Computed values

crystal & symmetry & case & lab value & functional & remark & computed energy gap [eV] \\
\hline
intermetallic W2CuGa2Al3 & P-4m2, #115 & - & - & revTPSS & - & 0.00 \\
KBiTe2 & R-3m & - & - & r2SCAN+rVV10 & - & 1.43 \\
Ge2Si & Cmc21, #36 & - & - & HSE06 hybrid DFT & - & 0.78 \\
titanium bromide TiBr2 & P63/mmc, #194 & - & - & r2SCAN+D4 & - & 0.47 \\
zinc palladium indium telluride ZnPdIn2Te4 & I-42m, #121 & - & - & r2SCAN meta-GGA & without spin-orbit coupling & 0.00 \\
KHf2V3O12 & R-3c & - & - & r2SCAN+U & - & 3.38 \\
Tl2MgTe2 & R-3m & - & - & HSE06 hybrid DFT & - & 0.00 \\
bixbyite Y2O3 & - & - & band gap = 5.6 eV (approximate) & DD-r2SCANH with spin-orbit coupling & - & 6.81 \\
ThHf3Zr4O16 & I-4m2 & - & - & HSE06 hybrid DFT & - & 5.72 \\
Ge2O3Se & C2, #5 & - & - & HSE06 hybrid DFT & - & 3.63 \\
tungsten oxide WO2 & R3m, #160 & - & - & HSE06 hybrid DFT & - & 1.64 \\
PbBrF & Pnma, #62 & - & - & r2SCAN meta-GGA & - & 3.78 \\
barium zinc oxide BaZnO2 & Pbca, #61 & - & - & HSE06 hybrid DFT & - & 4.16 \\
CdAl2SiP4 & I-42m, #121 & - & - & DD-r2SCANH with spin-orbit coupling & - & 2.52 \\
zirconium niobium arsenide ZrNbAs & Pnma, #62 & - & - & r2SCAN meta-GGA & - & 0.00 \\
AlSiP3 & Pnma, #62 & - & - & r2SCAN meta-GGA & - & 0.52 \\
zinc-blende ScN & F-43m & - & ScN (rock salt, Fm-3m): band gap = 1.2 eV (ARPES) & HSE06 hybrid DFT & - & 3.63 \\
zirconium sulfide ZrS2 & P-3m1, #164 & - & band gap = 1.7 eV (1T) & vdW-DF-cx & - & 0.70 \\
Cs4Te3S3 & P1, #1 & start: r²SCAN & - & GW (G₀W₀@r2SCAN) & - & 2.29 \\
calcium gallium aluminum arsenide CaGa2Al2As4 & P-3m1, #164 & - & - & HSE06 hybrid DFT & - & 0.66 \\
palladium lead antimonide Pd3Pb2Sb & P63/mmc, #194 & - & - & DFT (PBEsol) & - & 0.00 \\
Mo4Te5Se3 & R3m, #160 & - & - & HSE06 hybrid DFT & - & 1.23 \\
sodium scandium titanium oxide NaScTi2O6 & P21/m, #11 & - & - & DD-r2SCANH & - & 6.26 \\
iron tantalum oxide FeTaO4 & P21/c, #14 & - & - & r2SCAN+U & - & 2.62 \\
Ru2GaP & P21 & - & - & DFT-LDA & - & 0.00 \\
strontium telluride SrTe2 & P63/mmc, #194 & - & - & HSE06+D3 & - & 1.48 \\
Ba4Zn4Sn18Ge & I-43m & - & - & HSE06 hybrid DFT & - & 0.43 \\
CsBi(CO3)2 & C2/c, #15 & - & - & HSE06 hybrid DFT & - & 5.65 \\
zinc beryllium selenide Zn2BeSe3 & Imm2, #44 & - & - & HSE06 hybrid DFT & - & 3.16 \\
CaGa2N2 & R-3m & - & - & HSE06 hybrid DFT & - & 2.35 \\
Cu2GaBS4 & I-4 & - & - & HSE06 hybrid DFT & - & 3.08 \\
HgAl2S4 & I-4 & - & - & HSE06 hybrid DFT & - & 3.15 \\